Al₄NPAs₂ (Cm, no. 8) (under biaxial strain of -3% in the (001) plane) was studied in MACE-MPA-0 (machine-learned potential), where its volume per atom equals 18.3 A^3/atom.
Within SevenNet-0+D3(BJ) (machine-learned potential), LiAuO (C2/c, no. 15) (under 2.5 GPa) is found to have a volume per atom of 12.6 A^3/atom.
CaPbPI (Pmm2, no. 25) was studied in PBE, where its volume per atom equals 42.0 A^3/atom.
Within r2SCAN, MoN (P63/mmc) (+0.8% uniaxial strain along [0001]) is found to have a volume per atom of 10.1 A^3/atom. Experiment gives unstrained MoN (P63mc) a volume of 10.01 Å³/atom (diffraction).
Within LDA, Heusler TiNi₂Al is found to have a volume per atom of 12.0 A^3/atom.
Within r2SCAN+D3(BJ), WAsI (Pm, no. 6) is found to have a volume per atom of 23.6 A^3/atom.
CuCrO2 (C2/m) was studied in SevenNet-0 (machine-learned potential), where its volume per atom equals 11.5 A^3/atom. In experiments on CuCrO2 (R-3m), the volume is 10.91 Å³/atom (diffraction).
Within PW91, A-type Y2O3 (P-3m1) is found to have a volume per atom of 13.8 A^3/atom. When Y2O3 (Ia-3) is measured, the volume is 14.91 Å³/atom (diffraction).
Within SevenNet-l3i5 (machine-learned potential), Ta₂VSi₆ (C222, no. 21) (under biaxial strain of -1.5% in the (001) plane) is found to have a volume per atom of 13.9 A^3/atom.
RuFe₂Pt (P4/mmm, no. 123) (under biaxial strain of +1% in the (001) plane) was studied in PET-OMat-S (machine-learned potential), where its volume per atom equals 13.3 A^3/atom.
Sr₃CuFe₂O₆ (P4/mmm, no. 123) (under biaxial strain of +1.6% in the (001) plane) was studied in PBEsol, where its volume per atom equals 13.1 A^3/atom.
AgTa₃O₈ (Pmmn, no. 59) was studied in SevenNet-l3i5 (machine-learned potential), where its volume per atom equals 14.7 A^3/atom.
Within SevenNet-l3i5 (machine-learned potential), NaYPb₂O₆ (P4/mmm, no. 123) is found to have a volume per atom of 15.0 A^3/atom.
AuInO3 (C2/c) was studied in PBE, where its volume per atom equals 14.3 A^3/atom.
MgGa₂S₂Se₂ (C2, no. 5) (under biaxial strain of +0.75% in the (001) plane) was studied in PBEsol, where its volume per atom equals 23.5 A^3/atom.
Pb₂HfTiO₆ (P4mm, no. 99) (under biaxial strain of +1.6% in the (001) plane) was studied in PBE, where its volume per atom equals 13.9 A^3/atom.